Crystal  Symmetry  System  Theory  Volume per atom [Å3/atom]  experimental value
rutile germanium dioxide  P4_2/mnm, #136  no spin  r²SCAN  9  GeO2 (P42/mnm): volume = 9.26 Å³/atom (diffraction)
MnBeO2  Pna2_1, #33  -  r²SCAN+U  10  -
Hf3BN5  Pnma  -  r²SCAN  11  -
Be8SiC5  I-4m2, #119  -  r²SCAN  7  -
Ca2TiTcO6  P21/c  -  r²SCAN  11  -
Ta3Ni2Ga  C2/m  -  r²SCAN  15  -
SnY3B  Pm-3m, #221  -  r²SCAN+rVV10  25  -
Rh2SbTe6  R-3, #148  -  r²SCAN+rVV10  26  -
GaCuPd5CoS2  C222, #21  -  PBEsol  14  -
Rh4Co5Zr  P4/m, #83  -  r²SCAN  13  -
GaBiO3  Pm, #6  -  optB86b-vdW  13  -
TeS7  P2_1/c, #14  -  r²SCAN+rVV10  27  -
LiAlW2N4  P-3m1  -  r²SCAN  9  -
ScY3Si3  Cmcm, #63  -  r²SCAN  22  -
Bi2WTe5  C2  -  r²SCAN+rVV10  33  -
CrScO4  I4_1/amd, #141  -  r²SCAN+U  12  -
MgSiO5Te  P-1, #2  -  r²SCAN+rVV10  13  -
CrNiC  Pnma  no spin  r²SCAN  9  -
ordered Mn2Ga0.5Al2.5  C2/m, #12  -  r²SCAN  15  -
AlGa2Fe  P6_3/mmc, #194  -  r²SCAN  14  -
NaRuAlH6  F-43m  -  r²SCAN  8  -
Mg3Ba2O5  Cmcm, #63  -  r²SCAN  14  -
PdNbS3  P-31m, #162  -  r²SCAN+rVV10  18  -
V2Ni3O6  P-1, #2  -  r²SCAN+U  10  -
Ga2Mo4O9  P-3  -  r²SCAN+U  11  -
Al2Mn3Si  C2/m, #12  no spin  r²SCAN  12  -
HfCuIn  F-43m  -  PBEsol  19  -
Os4Cu3CaO12  Im-3, #204  -  r²SCAN+U  10  -
CrPt3CuS5  C2/m, #12  -  r²SCAN+rVV10  18  -
GaMnB  Cmmm, #65  -  r²SCAN  12  -
Sc2Ni2Te5  R-3m, #166  -  r²SCAN+rVV10  25  -
CuSi3  R-3m, #166  -  r²SCAN  18  -